GW (G0W0@PBE) predicts that NaLaPI in P4/mmm has a computed lowest direct bandgap of 0.351 eV.
DFT-PBEsol predicts that monoclinic Co2Pd3CrO6 in C2/m (+1.5% (001) biaxial strain) has a unit-cell edge length a of 4.984 angstrom, a lattice parameter b of 8.634 angstrom, a unit-cell edge length c of 6.118 angstrom, a density of 7.670 g/cm3, a mean nearest-neighbour distance of 1.928 angstrom and a d_min(Cr–first shell) of 1.947 angstrom.
DFT-PBE gives fluorite-type CoSi2 in Fm-3m a unit-cell edge length a of 5.372 angstrom, a density of 4.932 g/cm3 and a mean nearest-neighbour distance of 2.326 angstrom. Experimentally, it has a = 5.36 Å (fluorite, 298 K) and a density of 4.92 g/cm³ (CaF2 type).
HSE03 predicts that hexagonal Al2B2Sb3P in P-6m2 has a computed VBM–CBM gap of 0.00 eV.
PET-MAD-S 1.6 (machine-learned potential) predicts that trigonal Al4ScInN6 in P3m1 has a formation energy per atom of -1.35 eV atom⁻¹.
SevenNet-0 (machine-learned potential) predicts that WMn3Co4P4 in Pm has a formation energy per atom of -0.65 eV atom⁻¹.
EAM (force field) predicts that orthorhombic MoW in Cmmm (-3% (001) biaxial strain) (remark: without LO-TO splitting) has a highest optical phonon frequency at Γ of 268 1/cm.
LAK gives tetragonal TiZrN2 in P4/mmm (-2.4% (001) biaxial strain, out-of-plane dimension fixed) a DOS near EF (about ±0.2 eV) of 0.403 states/eV per atom, a ⟨vF⟩ of 7.482 10⁵ m/s, an E_strain of 29.66 meV atom⁻¹ and a half-trace of the in-plane stress tensor (compression negative) of -18.51 GPa.
GFN1-xTB (tight binding) predicts that cubic SnSi3C4 in P-43m (ε_[111] = +1.6%, uniaxial) has an average volume per atom of 11.8 A^3/atom.
DFT-PBEsol gives monoclinic BiCu4LiO4 in C2 (-1.5% (001) biaxial strain, out-of-plane dimension fixed) a harmonic average of the effective mass of holes over crystal directions of 1.552 m0, an E_strain of 3.009 meV atom⁻¹ and a half-trace of the in-plane stress tensor (compression negative) of -2.117 GPa.
revTPSS predicts that tetragonal Al2InScN4 in I-4 (-2% (001) biaxial strain) has a computed lowest direct bandgap of 2.788 eV.
hybrid DFT (HSE06) gives cubic ScN in F-43m (using the InN cell parameters) a computed lowest direct bandgap of 3.569 eV. In the lab, unstrained ScN (rock-salt, Fm-3m) shows a smallest direct gap of 2.1 eV.
DFT (r2SCAN) predicts that tetragonal Ga2AgHf in P4/mmm (+1.5% (001) biaxial strain) has a computed VBM–CBM gap of 0.00 eV.
DFT-PBE gives hexagonal Zn2SrBaGe2 in P-6m2 a compression modulus of 40 GPa.
DFT (r2SCAN) gives PbSi3C2Ge2 in Cmm2 (-3% uniaxial strain along [001]) a unit-cell edge length a of 6.396 angstrom, a lattice parameter b of 7.981 angstrom, a unit-cell edge length c of 5.211 angstrom, a density of 5.753 g/cm3, a mean nearest-neighbour distance of 2.103 angstrom and a d_min(Pb–first shell) of 2.502 angstrom.
DFT (LDA) predicts that monoclinic InScY2N4 in P2/m has an average electron effective mass of 0.25 m0.
DFT-PBE predicts that tetragonal In2Pt in I4/mcm (using the PtTl2 cell parameters) has a compression modulus of 46 GPa.
HSE06@PBE gives high-temperature clinoenstatite (MgSiO3) (ε_[100] = +0.5%, uniaxial) a computed lowest direct bandgap of 6.516 eV. As measured, unstrained MgSiO3 (enstatite, Pbca) has a band gap of 8.8 eV (300 K, normal-incidence specular reflectance).
DFT (LDA) gives trigonal Sn2CGe in P3m1 (remark: doubtful: it includes the strain energy of another functional's geometry) a formation energy per atom of 0.69 eV atom⁻¹.
DFT-PBE gives tetragonal NbHfO4 in P-4m2 (+2% (001) biaxial strain, out-of-plane dimension fixed) (remark: doubtful: the average over energy may be far from the value at the Fermi level itself, and can even change the other way) a DOS near EF (about ±0.2 eV) of 0.659 states/eV per atom.
DFT-PBEsol gives trigonal Co2N3 in P-3m1 a computed VBM–CBM gap of 0.00 eV.
hybrid DFT (HSE06) predicts that trigonal Ge3Si5 in P3m1 (-3% (0001) biaxial strain) has a computed lowest direct bandgap of 1.503 eV.
PBE+D3 gives stannite-type ZnCu2GeTe4 a Voigt–Reuss–Hill shear modulus of 21.92 GPa, an E_VRH of 58.85 GPa, an elastic stiffness constant C11 of 81.56 GPa, an elastic stiffness constant C12 of 53.26 GPa, an elastic stiffness constant C13 of 52.49 GPa and an elastic stiffness constant C33 of 80.10 GPa.
HSE06@PBE predicts that trigonal WMoSe4 in P-3m1 (ε_[11-20] = +1.2%, uniaxial) has a computed VBM–CBM gap of 1.18 eV. As measured, Mo0.5W0.5Se2 (monolayer, P63/mmc) has an optical gap of 1.57 eV (monolayer, 300 K, photoluminescence).
DFT (LDA) gives tetragonal Ni6FeMn in P4/mmm (ε_[001] = +1%, uniaxial) an average volume per atom of 10.4 A^3/atom.
DFT-PBE gives Nb3CrP3 in Cmcm a net spin moment of 0.35 μ_B/atom.
DFT (r2SCAN) gives a 2D sheet of Zr2HfSe6 an electron affinity of 5.06 eV.
PBE+D3(BJ) predicts that rhombohedral Al2PAs in R3m has an elastic stiffness constant C13 of 40.09 GPa, an elastic stiffness constant C33 of 158.4 GPa and an elastic stiffness constant C44 of 39.67 GPa.
PET-OMat-S (machine-learned potential) gives Rb2ScAgCl6 in P4/mmm an elastic stiffness constant C44 of 7.10 GPa.
DFT (r2SCAN) predicts that orthorhombic AlNiRhFe in Pmmm (remark: doubtful: it includes the strain energy of another functional's geometry) has a formation energy per atom of -0.47 eV atom⁻¹.
PET-OMat-S (machine-learned potential) predicts that Cd2Nb in Fddd has a lowest zone-centre optic mode frequency (negative when imaginary) of -74.41 1/cm.
DFT-PBEsol predicts that tetragonal SiWO5 in I4mm (P = 20 GPa) has a unit-cell edge length a of 4.865 angstrom, a unit-cell edge length c of 7.796 angstrom, a density of 5.253 g/cm3, a mean nearest-neighbour distance of 1.663 angstrom, a maximum first-shell bond length around silicon of 1.663 angstrom and a ΔV/V0 of -11.08 %.